Calculated properties

crystal  space group  system  experiment  theory  remark  computed Eg [eV]
Zr3Se2S4  P-1  sheet, 2 layers  -  DFT-LDA  -  0.75
Y2Sc2InN5  #12  (100) surface plane, 14.3-Å-thick slab  -  DFT (PBEsol)  -  0.00
Hf2SnS6  #12  two-dimensional crystal, 2-layer slab  -  HSE06@PBE  -  1.86
ScSnGeSbSe5  #156  -  -  HSE06 hybrid DFT  -  0.89
Ag2Cu3Al5  #12  -  -  PBE+D3(BJ)  -  0.00
zinc-blende HgTe  -  (110) surface plane, 11.5-Å-thick slab  bulk HgTe (zincblende, F-43m): band gap 0.0 eV (298 K, zero-gap, direct)  DFT (PBE)  -  0.44
K3SbS4  #217  -  -  PBE0@PBE  -  4.05
ZrTiO4  #65  -  ZrTiO4 (alloy, Pbcn): band gap 3.65 eV (diffuse reflectance at room temperature)  DFT (PBE)  -  2.23
KCl  -  (001) film, about 12 Å thick, with Tl for the outermost K  -  DFT (PBEsol)  -  2.98
Sb4Se3Te3  #31  two-dimensional crystal, 1-layer  bulk Sb2Se1.5Te1.5 (alloy): optical gap 0.09 eV (optical properties)  HSE06@PBE  -  0.68
KAuCl4  #140  (100) surface plane, 10.6-Å-thick slab  -  HSE06@PBE  -  2.92
BaCaZr2O6  #123  -  -  DFT (PBEsol)  -  3.23
SnGeO4  #65  (010) surface plane, 9.8-Å-thick slab  -  BLYP  -  0.84
Ta2WRu  #123  (110) surface plane, 6.7-Å-thick slab  -  WC  -  0.00
monoclinic InSe  -  -  InSe (phase not stated): band gap 1.27 eV (single crystal, n-type, long-wavelength photoresponse cut-off, photocurrent spectrum cut-off)  PBE0@PBE  -  2.23
rock-salt MgO  -  (110) surface plane, 6.0-Å-thick slab  bulk MgO (rock salt, Fm-3m): band gap 7.7 eV  PBE0@PBE  -  4.26
rock-salt PbSe  #225  (110) surface plane, 17.4-Å-thick slab  bulk PbSe (Fm-3m): band gap 0.28 eV (direct)  DFT (PBEsol)  -  0.63
ZrTa2C3  #164  (10-10) surface plane, 8.3-Å-thick slab  -  vdW-DF-cx  -  0.00
TaNbO5  #31  -  -  r2SCAN meta-GGA  -  2.51
wurtzite AlN  -  -  band gap 6.2 eV (adamantine, 300 K)  HSE03  -  5.16
beta-Sn3N4  -  (0001) surface plane, 5.2-Å-thick slab  bulk Sn3N4 (Fd-3m): band gap 1.6 eV (powder, soft X-ray absorption and emission spectroscopy)  r2SCAN meta-GGA  doubtful: so small a gap may close between the k-points  0.07
Mg3ZnTe4  #65  -  -  r2SCAN meta-GGA  -  0.61
AlBP2  #156  (11-20) surface plane, 10.5-Å-thick slab  -  DFT (PBEsol)  -  0.65
ferroelectric LiNbO3  #161  (11-20) surface plane, 10.4-Å-thick slab  LiNbO3 (R3c): optical gap 3.9 eV (single crystal, 298 K, approximate, absorption edge near 320 nm, undoped, unreduced)  HSE06@PBE  -  5.04